Simulation summary

According to DFT-PBEsol, RbTaF6 in Fm-3m, cubic (+3% strain along [111], no Poisson relaxation) (remark: without LO-TO splitting) has a top zone-centre optical mode of 676 1/cm.
According to DFT-PBEsol, ordered InP0.25As0.25Sb0.5 in Pmm2, orthorhombic (-0.5% isotropic strain within the (001) plane) (remark: without LO-TO splitting) has a top zone-centre optical mode of 281 1/cm.
At the DFT (r2SCAN) level, WPtCu in P4/nmm, tetragonal shows a bulk resistivity × MFP, c direction of 26.16 10⁻¹⁶ Ω m².
At the r2SCAN+D3(BJ)-ATM level, Cu2InAlTe4 in I-42m shows an average volume per atom of 28 Å3/atom.
According to r2SCAN-L, ZrAgZn in P-6m2, hexagonal has a calculated bandgap energy of 0.0 eV.
According to HSE12s, Cu2CdGeSSe3 in Cm (at 2 GPa) has a calculated minimum direct energy gap of 1.330 eV.
According to MACE-MPA-0 (machine-learned potential), eta-AuSn4 in Ccce, orthorhombic (+1.6% strain along [001], no Poisson relaxation) has a lowest zone-center optical phonon frequency (negative if imaginary) of 14.96 1/cm.
At the rVV10 level, GeI2 in P3m1 shows an average volume per atom of 37 Å3/atom. In the lab, GeI2 (P-6m2) shows a volume of 32.94 Å³/atom (diffraction).
According to PBEsol+D3(BJ), Mg5CdTe3Se3 in Pmm2 has an average volume per atom of 22 Å3/atom.
At the DFT (r2SCAN) level, BeCd3S4 in P-43m, cubic (-0.5% isotropic strain within the (001) plane) shows an ε(0) of 9.
According to vdW-DF2, MgLa3O in Pm-3m, cubic has an average volume per atom of 29 Å3/atom.
At the r2SCAN+rVV10 level, hexagonal BN (under +3% shear between [0001] and [1-100]) (remark: doubtful: the differences between the cells may be largely numerical noise or rounding; without LO-TO splitting) shows a top zone-centre optical mode of 1371 1/cm. In the lab, unstrained BN (hexagonal layered (h-BN), P63/mmc) shows a highest zone-centre phonon of 1365 cm⁻¹ (powder, Raman spectroscopy).
At the GW (G0W0@HSE06) level, ordered CuGaSe1.5S0.5 in C2, monoclinic (pressure: 1 GPa) shows a calculated minimum direct energy gap of 1.588 eV. As measured, CuGaSe1.5S0.5 (alloy, I-42d) at ambient pressure has an optical gap of 1.67 eV (absorption).
At the MS-PBEl level, TiNiSi2 in Pmn2_1, orthorhombic shows an average DOS within approximately ±0.2 eV of the Fermi level of 0.338 states/eV per atom.
According to mBEEF, K2Na2Mg3ZnP4 in Fmm2 (remark: doubtful) has a hole effective mass mh* harmonically averaged over directions of 0.787 m₀.
At the PET-OMat-S (machine-learned potential) level, D019 Mn3Ge shows a lowest zone-center optical phonon frequency (negative if imaginary) of 109.0 1/cm.